{"formula": "Mn2Ni4Zn3", "sg": "C2/m", "xc": "PBEsol", "longitudinal speed of sound in a polycrystal [km/s]": 5.412, "transverse speed of sound in a polycrystal [km/s]": 2.746, "elastic Debye temperature [K]": 404.7}
{"formula": "Hg₃STe₂", "sg": "Cmc2₁, No. 36", "case": "(100) facet, t_film = 6.7 Å", "xc": "SG4", "calculated smallest direct gap [eV]": 1.204}
{"formula": "WMo₂ReSe₈", "sg": "Pm, No. 6", "xc": "r2SCAN+D3(BJ)", "mean spacing of the layers [Å]": 6.458}
{"formula": "ordered Mg₀.₇₅Cd₀.₂₅O", "sg": "Pmn2₁, No. 31", "case": "Cu substituting for Cd (Cu_Cd), 1-in-4 replacement", "xc": "HSE06", "calculated gap between filled and empty levels [eV]": 3.307, "net spin moment of the cell [μB]": 1, "largest spin moment on one atom [μB]": 0.783}
{"formula": "AgInS2", "sg": "Pna21", "case": "(100) surface, 10.5 Å film", "xc": "HSE06", "calculated smallest direct gap [eV]": 1.858, "measured": "bulk AgInS2 (Pna21): band gap = 1.94 eV (powder, diffuse reflectance)"}
{"formula": "MoFe₂Pt₃", "sg": "P4/mmm, No. 123", "xc": "r2SCAN", "bulk modulus [GPa]": 239}
{"formula": "ordered In₀.₅GaAl₀.₅Se₃", "sg": "C2/c, No. 15", "xc": "PET-OMat-S+D3(BJ) (machine-learned potential)", "remark": "without LO-TO splitting", "top optical phonon [cm⁻¹]": 306}
{"formula": "Co₂PtPd", "sg": "P4/mmm, No. 123", "xc": "r2SCAN", "density of states within about 0.2 eV of the Fermi level [states/eV per atom]": 0.785, "spin polarisation near the Fermi level [%]": -63.63, "largest spin moment on one atom [μB]": 2.162}
{"formula": "Ga8Te3Se5", "sg": "Cm", "xc": "r2SCAN+D3(BJ)", "mean spacing of the layers [Å]": 8.210}
{"formula": "TaNb2Ru5", "sg": "Pbam", "case": "(100) surface, 5.4 Å film", "xc": "PBEsol", "calculated band gap [eV]": 0.00}
{"formula": "IrIn₂O₆", "sg": "P4₂/mnm, No. 136", "xc": "PBEsol", "remark": "doubtful", "shear modulus (Hill average) [GPa]": 49.06, "Young's modulus (Hill average) [GPa]": 134.9, "elastic constant C11 [GPa]": 193.3, "elastic constant C12 [GPa]": 176.9, "elastic constant C13 [GPa]": 140.5, "elastic constant C33 [GPa]": 337.9}
{"formula": "Sc₄AsTe₃", "sg": "I4/mmm, No. 139", "case": "Br substituting for Te (Br_Te) (site 1 of 2), 1-in-12 replacement", "xc": "HSE06", "substitution energy [eV]": 0.74}
{"formula": "Ti3Ga2N", "sg": "P4132", "xc": "MN15-L", "density of states within about 0.4 eV of the Fermi level [states/eV per atom]": 0.655}
{"formula": "PdIn", "sg": "P213", "case": "(001) surface, 5.2 Å film", "xc": "PBEsol", "remark": "doubtful", "density of states within about 0.2 eV of the Fermi level [states/eV per atom]": 0.548}
{"formula": "Sc4PdIn3", "sg": "P4/mmm", "case": "(110) surface, 11.6 Å film", "xc": "r2SCAN+D3(BJ)", "remark": "doubtful: it includes the strain energy of another functional's geometry", "surface energy [J/m²]": 1.35}
{"formula": "Ni₄Cu₃Al₇", "sg": "Amm2, No. 38", "xc": "PBEsol", "energy of formation [eV per atom]": -0.49}
{"formula": "ordered YSc₂.₅In₀.₅N₄", "sg": "R3m, No. 160", "xc": "HSE06", "calculated widest gap near the Fermi level [eV]": 1.184, "calculated gap between filled and empty levels [eV]": 1.184}
{"formula": "Ca2RuSi2", "sg": "C2/m", "case": "(010) surface, 8.5 Å film", "xc": "HSE06", "work function [eV]": 3.28}
{"formula": "CaMgCu", "sg": "Pbcm, No. 57", "case": "In substituting for Mg (In_Mg), 1-in-8 replacement", "xc": "r2SCAN+D3(BJ)", "density of states within about 0.4 eV of the Fermi level [states/eV per atom]": 0.476}
{"formula": "Ti₃Pt₃GeSi₂", "sg": "Imm2, No. 44", "case": "vanadium substituting for Ti (site 1 of 2), 1-in-12 replacement", "xc": "PBEsol", "net spin moment of the cell [μB]": 0.927, "largest spin moment on one atom [μB]": 0.853}
{"formula": "PdNi₂Si₃", "sg": "P4mm, No. 99", "case": "Sb substituting for Si (Sb_Si) (site 1 of 6), 1-in-24 replacement", "xc": "PBEsol", "substitution energy [eV]": 2.01}
{"formula": "BaIr₈P₄", "sg": "P-1, No. 2", "case": "Te substituting for P (Te_P), 1-in-8 replacement", "xc": "LDA", "remark": "doubtful: it includes the strain energy of another functional's geometry", "substitution energy [eV]": 3.10}
{"formula": "Ca₃Fe₃Si₂SbO₁₄", "sg": "P321, No. 150", "case": "neutral Sb-on-Fe antisite (Sb_Fe), 46-atom simulation cell", "xc": "r2SCAN+rVV10", "remark": "not the ground state", "net spin moment of the cell [μB]": 23, "largest spin moment on one atom [μB]": 3.806}
{"formula": "In₄AlGaTe₂Se₄", "sg": "Cm, No. 8", "xc": "HSE06+D3", "volume [Å³ per atom]": 30.5}